First-principles data

At the DFT-r2SCAN level, tetragonal In<sub>4</sub>GeBi<sub>2</sub>Te (space group I-42m) shows a D<sub>calc</sub> of 6.28 g/cm3, a decomposition energy (negative if stable) of 8 meV per atom, an energy of cohesion of 2.69 eV atom⁻¹ and a D(E<sub>F</sub>) of 0.01 per eV per atom.
According to Boltzmann equation in r2SCAN, trigonal ZrTiInN (space group P-3m1) (remark: without scattering by electrons; metallic, and in good metals electrons carry most of the heat; the lattice part leaves out scattering by electrons, so may be too high) has a lattice thermal conductivity anisotropy κ<sub>max</sub>/κ<sub>min</sub> at 300 K (r2SCAN) of 2.74, a r2SCAN phonon thermal conductivity κ<sub>ph</sub> in the direction of poorest heat conduction at 300 K of 6.45 W/(m K) and a mean κ<sub>lat</sub> at T = 300 K obtained by solving the phonon Boltzmann equation with r2SCAN force constants of 13.93 W/(m K).
At the r2SCAN0 level, cubic double perovskite barium magnesium tungstate shows a formation energy of -3.0 eV atom⁻¹.
At the DFT-r2SCAN level, Ag2InBSe4 (space group I-4) shows a net spin moment of 0.0 μ_B/atom.
According to DFT-r2SCAN, orthorhombic Ti<sub>6</sub>GaSb (space group Amm2) has a max. atomic moment of 0.92 μB, a saturation magnetic polarisation J<sub>s</sub> of 0.00 T, an absolute value of the spin polarization at E<sub>F</sub> of 0.00 % and a magnetic energy difference ΔE = E<sub>other</sub> − E<sub>FM</sub> (lowest-energy other order) of -20 meV per magnetic atom.
At the DFT-r2SCAN level, Y3HgSe2 (space group Immm) shows a bulk modulus of 73 GPa.
At the DFT-r2SCAN level, a (1 0 0) slab of orthorhombic neodymium dioxycarbonate (space group Cmcm) shows a surface energy γ of 0.8 J m⁻².
According to DFT-r2SCAN, tetragonal Ga<sub>2</sub>SiS (space group I-42d) has an average volume per atom of 22 Å^3/atom.
At the r2SCAN+rVV10 level, monoclinic ZnIn<sub>2</sub>TeSe<sub>3</sub> (space group P2/m) shows a net spin moment of 0.0 μ_B/atom.
According to Meep, on PBEsol, monoclinic HgBiSb (space group Cm) (gap: HSE06, wavelength: 193, period: 100, width: 30, height: 150) has a wire-grid polarizer extinction ratio at 193 nm of 8.7 dB and a wire-grid transmittance T at λ = 193 nm of 24 %.
At the DFT-r2SCAN level, rhombohedral Cd<sub>5</sub>SeS<sub>4</sub> (space group R3m) shows a κ<sub>L</sub> along a at 300 K (BTE, r2SCAN) of 8.39 W/(m K), a BTE-calculated b-direction phonon thermal conductivity κ<sub>ph</sub> at 300 K in r2SCAN of 8.39 W/(m K), a lattice thermal conductivity along [001] at 300 K obtained by solving the BTE with r2SCAN force constants of 7.55 W/(m K), a phonon mean free path at 50% cumulative lattice thermal conductivity at 300 K (BTE, r2SCAN) of 145.5 nm, an isotope-pure κ<sub>ph</sub> at T = 300 K, averaged over directions (BTE, r2SCAN) of 8.36 W/(m K) and a Γ<sub>4ph</sub>/Γ<sub>total</sub> of heat-carrying phonons at 300 K (r2SCAN, BTE) of 33.0 %.
At the strained cells' stresses (r2SCAN+U+rVV10) level, tetragonal CaCu<sub>2</sub>O<sub>4</sub> (space group I4<sub>1</sub>/a) shows a longitudinal elastic stiffness given to AMSET of 215 GPa.
At the DFT-r2SCAN level, the (110) surface of YRh4Ge2 (space group Pnma) shows a surface energy γ of 1.8 J m⁻².
According to G₀W₀@r2SCAN, LaMgCu2 (space group P63/mmc) (start: r²SCAN) has a Fermi-level renormalisation factor Z from single-shot GW on r²SCAN of 0.70, a G0W0 band narrowing at the Fermi level (r2SCAN starting point) of -2 % and a r2SCAN+G0W0 occupied QP bandwidth of 6.81 eV.
At the DFT-r2SCAN level, orthorhombic Ba<sub>3</sub>Ga<sub>2</sub>Ge<sub>2</sub> (space group Immm) shows an intrinsic resistivity at 300 K of 102 uOhm cm.
According to HSE06, on the structure from r2SCANh, of the electrons alone, at long wavelengths, hexagonal SnBaSi3O9 (space group P-6c2, No. 188) has a refractive index n (HSE06) of 1.637 and a birefringence Δn calculated with HSE06 of 0.019. When it is measured, the refractive index is 1.685 (pabstite, at 589 nm, in the basal plane).
At the DFT-r2SCAN level, Ta3Sn (space group Pm-3n) shows an rms electron velocity at the Fermi level of 2.84 10⁵ m/s.
According to DFT-r2SCAN, Tl2CdGeTe4 (space group I-42m) has a bulk modulus of 23 GPa.
According to DFT-r2SCAN, trigonal MgGeTeO<sub>6</sub> (space group P-31c) has an average volume per atom of 11 Å^3/atom.
At the DFT-HSE06 level, Ca2InTaO6 (space group P21/c) shows a calculated E<sub>g</sub>^dir of 5.90 eV, a D<sub>calc</sub> of 6.28 g/cm3 and a decomposition energy (negative if stable) of -8 meV per atom.
According to DFT-r2SCAN, LuZr2N3 (space group P-3m1) has a shear modulus of 165 GPa and a Young modulus of 401 GPa.
At the DFT-r2SCAN level, ScTi3N4 (space group Pm-3m) shows a formation energy of -2.0 eV atom⁻¹.
At the DFT-r2SCAN level, tetragonal BaLi2GeTe4 (space group I-42m, No. 121) shows a D<sub>calc</sub> of 4.69 g/cm3, a decomposition energy (negative if stable) of -9 meV per atom and an energy of cohesion of 3.30 eV atom⁻¹.
According to DFT-PBEsol, orthorhombic YCrB<sub>4</sub> (space group Pbam) has a calculated E<sub>g</sub>^dir of 0.11 eV and a calculated energy gap including spin-orbit interaction of 0.07 eV. When YCrB4 (Pbam) is measured, the band gap is 0.17 eV.